LDA run on ZrTiSi2 (space group Amm2, orthorhombic) finished: volume = 15.6 Å³/atom
MACE-MPA-0 (machine-learned potential) run on Nb3TiMo4 (space group P4/mmm, tetragonal) finished: volume = 16.7 Å³/atom
HISS run on CdZn2Se3 (space group P3m1, trigonal) finished: volume = 24.5 Å³/atom
BLYP run on R-Nb2O5 (space group C2/m) finished: volume = 14.8 Å³/atom; vs experiment: volume = 14.64 Å³/atom (diffraction)
AM05 run on AgS (space group C2/m) finished: volume = 18.9 Å³/atom
PBEsol run on C40 VSi2 (space group P6222), +2% biaxial strain in the (11-20) plane finished: volume = 12.9 Å³/atom; vs experiment: unstrained VSi2 (P6422): volume = 12.82 Å³/atom (diffraction)
r2SCAN+SOC run on InSnF5 (space group Immm, orthorhombic), (001) biaxial strain, ε = -0.75% finished: volume = 20.3 Å³/atom
HSE03 run on Nb4Rh4Sn3Sb (space group P-43m, cubic), (111) biaxial strain, ε = +1% finished: volume = 19.5 Å³/atom
HSE06 run on BaZnO2 (space group Cmcm), -1% biaxial strain in the (001) plane finished: volume = 15.4 Å³/atom; vs experiment: unstrained BaZnO2 (P3121): volume = 17.00 Å³/atom (diffraction)
rev-vdW-DF2 run on RbKAuAs (space group P21/m) finished: volume = 30.8 Å³/atom
PBEsol run on Ca2PdCuP2 (space group P-6m2) finished: volume = 18.7 Å³/atom
HSE06 run on CdZnIn4O8 (space group R3m, rhombohedral) finished: volume = 13.2 Å³/atom
PET-OMAD-S (machine-learned potential) run on NaGaAsH (space group P3m1, trigonal) finished: volume = 18.5 Å³/atom
r2SCAN run on Ni6Ga4AlSn (space group I4/mmm) finished: volume = 12.5 Å³/atom
r2SCAN run on Zn5S3Te2 (space group C2, monoclinic) finished: volume = 22.8 Å³/atom
AM05 run on RbNaMgO2 (space group C2/c, monoclinic) finished: volume = 16.4 Å³/atom
SevenNet-l3i5+D3(BJ) (machine-learned potential) run on Hf2SnS6 (space group C2/m, monoclinic) finished: volume = 21.9 Å³/atom
r2SCAN run on SnGe7 (space group I-42m, tetragonal) finished: volume = 24.3 Å³/atom
MACE-MPA-0 (machine-learned potential) run on SrPd4O8 (space group R-3m) finished: volume = 15.6 Å³/atom
r2SCAN run on Ta2NbWRu2 (space group Cmmm, orthorhombic), -3% [001] uniaxial strain finished: volume = 15.9 Å³/atom
rVV10 run on SrCa2SiCl2 (space group Immm) finished: volume = 27.8 Å³/atom
r2SCAN run on ZnMg3S3Se (space group R3m, rhombohedral), (11-20) biaxial strain, ε = +0.5% finished: volume = 22.9 Å³/atom
AM05 run on Mo3Cu (space group Pm-3n, cubic) finished: volume = 14.3 Å³/atom
PBEsol run on Mn3SnAs (space group P-4m2, tetragonal) finished: volume = 18.5 Å³/atom
optPBE-vdW run on Ba3SiO (space group Imma, orthorhombic) finished: volume = 31.1 Å³/atom
PBEsol run on HfTiMoPd (space group P4mm, tetragonal) finished: volume = 16.5 Å³/atom
PBEsol run on NbTa2Mo (space group F-43m, cubic) finished: volume = 16.9 Å³/atom
HSE06 run on TaTiZn4 (space group Pmmm, orthorhombic) finished: volume = 15.3 Å³/atom
HSE06 run on In3NAs2 (space group P3m1, trigonal) finished: volume = 23.8 Å³/atom
OFR2 run on Nb5Cr (space group Cmmm, orthorhombic) finished: volume = 16.6 Å³/atom
EAM (force field) run on CuAl5 (space group P-3m1, trigonal) finished: volume = 15.9 Å³/atom
LDA run on InGa2N2As (space group Imm2, orthorhombic), (001) biaxial strain, ε = +1.5% finished: volume = 15.8 Å³/atom